Computed values

compound; space group; system; method; remark; result; experimental value
HfSnS4; Imma; -; PET-OMAD-S (machine-learned potential); without LO-TO splitting; highest optical phonon frequency at Γ 328 cm^-1; -
ordered In0.5Ga0.5As; P3m1; +1.6% biaxial strain in the (0001) plane; r2SCAN; -; strain component in the direction normal to (0001) -0.676 %; -
CSiO4; I-4; -; MACE-MPA-0 (machine-learned potential); -; volume per atom 11 Å3/atom; -
NiFe; R-3m; -; PET-OMat-S (machine-learned potential); -; volume per atom 11 Å3/atom; NiFe (P4/mmm): volume = 11.49 Å³/atom (diffraction)
In2GaSe2S; -; two-dimensional structure, +1.5% uniaxial strain along a shortest lattice vector, other dimensions held; CHGNet 0.3.0 (machine-learned potential); -; "energy difference ΔE with respect to the unstrained lattice 0.485 meV/atom; uniaxial stress (tension positive) 0.229 N/m"; -
zinc-blende GaAs; -; -; PBEsol; -; "density 5.292 g/cm3; nearest-neighbor distance averaged over all atoms 2.452 Å; a-axis lattice constant 5.663 Å; average As-site bond length (4 nearest neighbors) 2.452 Å"; density = 5.3 g/cm³ (298 K), a = 5.65 Å (unstrained)
wurtzite CdS; -; +0.75% biaxial strain in the (0001) plane; PBE; -; "a-axis lattice constant 4.235 Å; unit-cell edge length c 6.793 Å; density 4.547 g/cm3; nearest-neighbor distance averaged over all atoms 2.578 Å; shortest S nearest-neighbour distance 2.578 Å; maximum distance from S to its first-shell neighbors 2.580 Å"; "unstrained CdS (P63mc): density = 4.82 g/cm³ (300 K); unstrained CdS (wurtzite, P63mc): a = 4.135, c = 6.749 Å (from (10-10) surface unit mesh, LEED intensity analysis)"
thortveitite-type In2Ge2O7; C2/m; -; PBE; -; "shortest In nearest-neighbour distance 2.152 Å; maximum distance from In to its first-shell neighbors 2.255 Å"; -
ordered InP0.75As0.25; Amm2; -; PBE; -; electron band mass 0.03 m_e; -
MgCo2SnO6; Amm2; -; r2SCAN; -; maximum local spin moment 2.850 μB; -
Pb3MgSnS5; I4mm; +3% biaxial strain in the (100) plane; PBEsol; -; "unit-cell edge length c 29.57 Å; density 6.137 g/cm3; nearest-neighbor distance averaged over all atoms 2.699 Å; shortest Sn nearest-neighbour distance 2.632 Å; maximum distance from Sn to its first-shell neighbors 3.367 Å; strain component in the direction normal to (100) -2.012 %"; -
SnS2; Fd-3m; +0.8% uniaxial strain along [111]; PBEsol; -; "a-axis lattice constant 10.37 Å; density 4.352 g/cm3; nearest-neighbor distance averaged over all atoms 2.573 Å; shortest Sn nearest-neighbour distance 2.570 Å; maximum distance from Sn to its first-shell neighbors 2.578 Å; average transverse strain -0.132 %"; unstrained SnS2 (P-3m1): density = 4.5 g/cm³ (288 to 298 K)
W3MoSe6Te2; Pmm2; +5.4% shear strain between [010] and [001]; rSCAN; -; electron band mass 0.71 m_e; -
O3-NaCoO2; R-3m; -; LDA; -; "elastic constant C33 244.3 GPa; elastic constant C44 86.38 GPa; Hill-averaged Poisson ratio 0.249; longitudinal sound speed in the polycrystalline material 7.562 km/s; transverse sound velocity vt of the polycrystalline aggregate 4.371 km/s; θD from elastic constants 697.6 K"; -
CoAg2Al; P3m1; spins ferromagnetic; LDA; doubtful: it includes the strain energy of another functional's geometry; formation energy 0.1 eV/atom; -
TiVGe4; F222; -1.6% biaxial strain in the (001) plane; LDA; -; "near-Fermi-level density of states (DOS, window half-width ≈ 0.2 eV) 0.375 states/eV per atom; mean biaxial stress (tension positive) -4.384 GPa"; -